DFT results

1. trigonal Nb2W2SSe7 (P3m1, No. 156), V_{Se}^{×} (site 4 of 7), 48-atom cell, from the pure elements: DFT-PBE (remark: doubtful: it includes the strain energy of another functional's geometry) E_form 1.92 eV
2. Ti3MoAl8 (Imm2), Ga substituting for Al (site 5 of 8), 12.5% Ga: DFT-PBE N(E) within ~0.4 eV of EF 0.550 states/eV per atom
3. cubic AgPdAl2 (110) (Fm-3m, No. 225), 4.4 Å film: DFT-r2SCAN (remark: doubtful: it includes the strain energy of another functional's geometry) γ_surf 0.99 J m⁻²
4. rhombohedral Ga7Te10 (R32, No. 155): DFT-r2SCAN lattice parameter a 14.58 angstrom, c-axis lattice parameter 18.03 angstrom; vs experimental value: a = 14.323, c = 17.855 Å (diffraction)
5. B2 ScRu (Pm-3m): DFT-PBE formation energy per atom -0.51 eV atom⁻¹; vs experimental value: formation enthalpy -89 kJ/mol (give or take 0.023, by direct synthesis calorimetry)
6. monoclinic Cs3Rb5O4 (Cm, No. 8): DFT-PBEsol average electron effective mass 0.34 m_e
7. monoclinic BiSbSe2Te (C2/m, No. 12): SevenNet-0+D3(BJ) (machine-learned potential) incompressibility 44 GPa; vs experimental value: BiSbSe2Te (alloy, R-3m): bulk modulus 46.5 GPa (high-pressure X-ray diffraction)
8. orthorhombic LaLuO3 (001) (Pnma, No. 62), 11.6 Å film: DFT-PBEsol ionisation energy 4.93 eV
9. orthorhombic NbWMoC3 (010) (Amm2, No. 38), 7.4 Å film: DFT-PBEsol WF 4.25 eV
10. cubic TaNb3 (110) (Fm-3m, No. 225), 9.3 Å film: DFT-PBE N(E) within ~0.2 eV of EF 1.317 states/eV per atom
11. trigonal CrSbS3 (P3m1, No. 156), 2D sheet, 2 layers: DFT (LDA) magnetization M 0.60 μB/atom
12. SnGeSiN4 (Pm), neutral Sn vacancy (site 1 of 2), 28-atom cell, from the pure elements: LAK (remark: doubtful: it includes the strain energy of another functional's geometry) E_form 7.52 eV
13. rhombohedral HfZrN2 (R-3m, No. 166): DFT (LDA) N(E) within ~0.4 eV of EF 0.319 states/eV per atom
14. orthorhombic W3MoS8 (Pmm2, No. 25), P_{S} (site 1 of 4), 1 in 16: PBE+D3(BJ) lattice parameter a 3.163 angstrom, unit cell dimension b 11.94 angstrom, c-axis lattice parameter 5.481 angstrom, ⟨d⟩ from the doped site to its 3 NNs 2.413 angstrom, change in average atomic volume -0.954 %
15. trigonal TiNbN2 (11-20) (P3m1, No. 156), 6.4 Å film: DFT-PBEsol (remark: doubtful: it includes the strain energy of another functional's geometry) γ_surf 1.63 J m⁻²
16. hexagonal MoSSe (P-6m2, No. 187), Se_{S}^{×}, 24-atom cell, from the pure elements: vdW-DF2 (remark: doubtful: it includes the strain energy of another functional's geometry) E_form 1.03 eV